crystal & space group & system & measured & functional & remark & result \\
\hline
tetragonal TiFeNi$_{2}$ & I4/mmm, #139 & - & - & PBEsol & - & elastic constant C12 181.9 GPa; elastic constant C13 147.9 GPa; elastic constant C33 328.4 GPa; elastic constant C44 131.6 GPa; largest spin moment on one atom 2.032 μB; Poisson's ratio (Hill average) 0.294 \\
MoRhNi2 & P4/mmm & - & - & r²SCAN & - & elastic constant C12 206.1 GPa; elastic constant C13 208.1 GPa; elastic constant C33 328.7 GPa; elastic constant C44 155.4 GPa; largest spin moment on one atom 0.630 μB; Poisson's ratio (Hill average) 0.326 \\
DyCu2Pb & Fm-3m & - & - & r²SCAN & - & elastic constant C12 60.51 GPa; elastic constant C44 29.86 GPa; largest spin moment on one atom 4.626 μB; Poisson's ratio (Hill average) 0.360; longitudinal speed of sound in a polycrystal 2.990 km/s; transverse speed of sound in a polycrystal 1.399 km/s \\
cubic MoRhCoCu & F$\bar{4}$3m, #216 & - & - & r²SCAN & not the ground state & elastic constant C12 223.5 GPa; elastic constant C44 103.4 GPa; largest spin moment on one atom 1.458 μB; Poisson's ratio (Hill average) 0.424 \\
tetragonal FePt$_{2}$Ag & P4/mmm, #123 & - & - & PBEsol & - & elastic constant C12 113.4 GPa; elastic constant C13 165.3 GPa; elastic constant C33 263.9 GPa; elastic constant C44 86.11 GPa; largest spin moment on one atom 2.912 μB; magnetocrystalline anisotropy (positive for an easy axis) 1.010 meV/atom \\
TiMn2Ga & Fm-3m & on the lattice of TiRu2Ga & - & PBEsol & doubtful & elastic constant C12 81.08 GPa; elastic constant C44 81.40 GPa; largest spin moment on one atom 1.908 μB; Poisson's ratio (Hill average) 0.256; longitudinal speed of sound in a polycrystal 5.402 km/s; transverse speed of sound in a polycrystal 3.093 km/s \\
tetragonal TaFeNi$_{2}$ & P4/mmm, #123 & - & - & PBEsol & - & elastic constant C12 202.4 GPa; elastic constant C13 187.9 GPa; elastic constant C33 369.4 GPa; elastic constant C44 158.8 GPa; largest spin moment on one atom 0.843 μB; Poisson's ratio (Hill average) 0.289 \\
tetragonal MnAu$_{2}$ & I4/mmm, #139 & - & ordered moment 3.04 μB (tetragonal, for Mn, 290 K) & r²SCAN & - & elastic constant C12 126.0 GPa; elastic constant C13 116.6 GPa; elastic constant C33 184.2 GPa; elastic constant C44 58.10 GPa; largest spin moment on one atom 4.223 μB; Poisson's ratio (Hill average) 0.380 \\
Fe2CoGe & F-43m & - & - & LDA & - & elastic constant C12 224.2 GPa; elastic constant C44 143.7 GPa; largest spin moment on one atom 2.488 μB; magnetocrystalline anisotropy (positive for an easy axis) 0.000 meV/atom; magnetocrystalline anisotropy per volume (positive for an easy axis) 0.000 MJ/m³; orbital moment of the most magnetic element 0.047 μB \\
tetragonal FeAgCu$_{2}$ & I$\bar{4}$m2, #119 & - & - & LDA & - & elastic constant C12 156.0 GPa; elastic constant C13 157.7 GPa; elastic constant C33 206.5 GPa; elastic constant C44 87.25 GPa; largest spin moment on one atom 2.691 μB; magnetocrystalline anisotropy (positive for an easy axis) 0.156 meV/atom \\
cubic MgMnCoPt & F$\bar{4}$3m, #216 & - & - & r²SCAN & - & elastic constant C12 93.10 GPa; elastic constant C44 89.67 GPa; largest spin moment on one atom 3.768 μB; Poisson's ratio (Hill average) 0.283; longitudinal speed of sound in a polycrystal 4.390 km/s; transverse speed of sound in a polycrystal 2.415 km/s \\
tetragonal Sc$_{4}$ZrFe$_{5}$ & P4/mmm, #123 & - & - & PBEsol & - & elastic constant C12 82.56 GPa; elastic constant C13 80.81 GPa; elastic constant C33 209.3 GPa; elastic constant C44 45.90 GPa; Poisson's ratio (Hill average) 0.313; longitudinal speed of sound in a polycrystal 5.662 km/s \\
tetragonal MnPtPd$_{2}$ & P4/mmm, #123 & - & - & PBEsol & - & elastic constant C12 157.3 GPa; elastic constant C13 171.2 GPa; elastic constant C33 279.4 GPa; elastic constant C44 110.7 GPa; largest spin moment on one atom 3.690 μB; orbital moment of the most magnetic element 0.045 μB \\
WMnFeZn & F-43m & on the lattice of WMnFeAl & - & PBEsol & - & elastic constant C12 210.4 GPa; elastic constant C44 155.1 GPa; largest spin moment on one atom 0.635 μB; Poisson's ratio (Hill average) 0.308; longitudinal speed of sound in a polycrystal 5.774 km/s; transverse speed of sound in a polycrystal 3.040 km/s \\
FeRu2Ga & Fm-3m & at 6 GPa & - & r²SCAN & - & elastic constant C12 211.9 GPa; elastic constant C44 166.3 GPa; largest spin moment on one atom 2.967 μB; Poisson's ratio (Hill average) 0.297; longitudinal speed of sound in a polycrystal 6.415 km/s; transverse speed of sound in a polycrystal 3.449 km/s \\
tetragonal Fe$_{2}$NiPt & P4/mmm, #123 & - & - & r²SCAN & - & elastic constant C12 176.6 GPa; elastic constant C13 157.2 GPa; elastic constant C33 314.1 GPa; elastic constant C44 109.3 GPa; largest spin moment on one atom 3.084 μB; Poisson's ratio (Hill average) 0.319 \\
tetragonal Hf$_{2}$VRu & P4/mmm, #123 & - & - & PBEsol & not the ground state & elastic constant C12 115.2 GPa; elastic constant C13 120.0 GPa; elastic constant C33 257.4 GPa; elastic constant C44 79.08 GPa; largest spin moment on one atom 0.370 μB; Poisson's ratio (Hill average) 0.305 \\
tetragonal FeCu$_{3}$ & I4/mmm, #139 & on the lattice of FeIr3 & - & PBEsol & - & elastic constant C12 61.66 GPa; elastic constant C13 55.05 GPa; elastic constant C33 88.63 GPa; elastic constant C44 50.19 GPa; largest spin moment on one atom 2.991 μB; Poisson's ratio (Hill average) 0.292 \\
NpS & Pm-3m & - & NpS (Fm-3m): ordered moment 0.9 μB (for Np, 4.2 K) & PBEsol+D3(BJ) & - & elastic constant C12 80.98 GPa; elastic constant C44 64.12 GPa; largest spin moment on one atom 3.674 μB; Poisson's ratio (Hill average) 0.280; longitudinal speed of sound in a polycrystal 4.012 km/s; transverse speed of sound in a polycrystal 2.219 km/s \\
Pd2Ni & P-3m1 & - & - & PBEsol & - & elastic constant C12 155.3 GPa; elastic constant C13 136.3 GPa; elastic constant C33 347.0 GPa; elastic constant C44 73.86 GPa; largest spin moment on one atom 0.885 μB; Poisson's ratio (Hill average) 0.332 \\
cubic InFeIr$_{2}$ & Fm$\bar{3}$m, #225 & - & - & PBEsol & - & elastic constant C12 218.0 GPa; elastic constant C44 94.64 GPa; largest spin moment on one atom 3.158 μB; Poisson's ratio (Hill average) 0.409 \\
MnCoIn & I4mm & - & - & PBEsol & - & elastic constant C12 104.5 GPa; elastic constant C13 103.4 GPa; elastic constant C33 169.7 GPa; elastic constant C44 86.29 GPa; largest spin moment on one atom 3.335 μB; orbital moment of the most magnetic element 0.016 μB \\
L12 UPb$_{3}$ & - & - & ordered moment 1.7 μB (polycrystal, for U, 4.2 K, powder neutron diffraction) & PBEsol & not the ground state & elastic constant C12 63.00 GPa; elastic constant C44 31.17 GPa; largest spin moment on one atom 2.336 μB; Poisson's ratio (Hill average) 0.411 \\
cubic ZrTiCo$_{2}$ & Fm$\bar{3}$m, #225 & - & - & PBEsol & - & elastic constant C12 129.0 GPa; elastic constant C44 36.34 GPa; largest spin moment on one atom 0.539 μB; Poisson's ratio (Hill average) 0.394; longitudinal speed of sound in a polycrystal 5.072 km/s; transverse speed of sound in a polycrystal 2.119 km/s \\